{"formula": "intermetallic CoIr", "sg": "I4₁/amd", "case": "double counting: fixed, kelvin: 600", "xc": "r2SCAN+DMFT at 600 K with a fixed double counting", "magnetic ions' share of the states at the poorer edge of the gap by DMFT, taken as 0 if there is no gap or a wide band sets it [%]": 0.00}
{"formula": "FePtSi (iron platinum silicide)", "sg": "Pnma", "xc": "DFT-r2SCAN", "bulk modulus [GPa]": 162}
{"formula": "MgZnScAlS5", "sg": "P21/m", "xc": "optB86b-vdW", "formation energy [eV/atom]": -1.41}
{"formula": "Ag2NbO3", "sg": "P21/c", "xc": "r2SCAN+rVV10", "density [g/cm³]": 7.09, "energy above competing phases [meV/atom]": 11, "cohesive energy [eV/atom]": 5.37, "states at Fermi level [per eV per atom]": 0.08}
{"formula": "Nb₅MoBiSb (niobium molybdenum bismuth antimonide)", "sg": "Pmm2", "xc": "DFT-r2SCAN", "volume [Å³/atom]": 18.4}
{"formula": "Ni₆Si₂B", "sg": "P6̄2m", "xc": "DFT-r2SCAN", "volume [Å³/atom]": 10.0, "measured": "volume 10.38 Å³/atom (diffraction)"}
{"formula": "Ca2RuSbO7", "sg": "Imma", "xc": "DFT-HSE06", "largest atomic moment [μB]": 1.64, "magnetisation [T]": 0.00, "lead of parallel spins over the best other order [meV per magnetic atom]": -18}
{"formula": "Ca₂SnSiTe₆", "sg": "I4̄2m", "xc": "DFT-r2SCAN", "density [g/cm³]": 4.75, "energy above competing phases [meV/atom]": 149, "cohesive energy [eV/atom]": 3.29, "states at Fermi level [per eV per atom]": 0.02}
{"formula": "Bi₄Fe₂O₉ (bismuth iron oxide)", "sg": "C2", "xc": "r2SCAN+rVV10, by a search for non-collinear orders", "net moment with spins free to turn [μB per formula unit]": 0.00}
{"formula": "pyrophanite (manganese titanate)", "xc": "r2SCAN+U", "net magnetic moment [μB/atom]": 0.00}
{"formula": "intermetallic Y₂CoRu₂", "sg": "Cmce", "xc": "DFT-r2SCAN", "density [g/cm³]": 7.47, "energy above competing phases [meV/atom]": 46, "cohesive energy [eV/atom]": 5.34, "states at Fermi level [per eV per atom]": 0.57}
{"formula": "Ca₄Mg₃FeSi₈O₂₄", "sg": "P1", "xc": "PBEsol+DMFT at 600 K, paramagnetic", "largest instantaneous local moment along one axis by DMFT [μB]": 3.88, "paramagnet's largest lasting local moment along one axis by DMFT [μB]": 3.86, "gap of the paramagnet by DMFT [eV]": 3.1}
{"formula": "Gd₂SnO₅ (gadolinium tin oxide)", "sg": "R3̄m", "xc": "r2SCAN+rVV10", "theoretical least direct gap [eV]": 2.98}
{"formula": "PtSnO₄(CO₂)", "sg": "Pmn2₁", "case": "no spin", "xc": "r2SCAN+rVV10", "formation energy [eV/atom]": -1.26}
{"formula": "Sn3Se5", "sg": "P21/m", "xc": "r2SCAN+rVV10", "formation energy [eV/atom]": -0.43}
{"formula": "BaTi₂O₄ (barium titanium oxide)", "sg": "Amm2", "xc": "r2SCAN+U", "formation energy [eV/atom]": -3.15}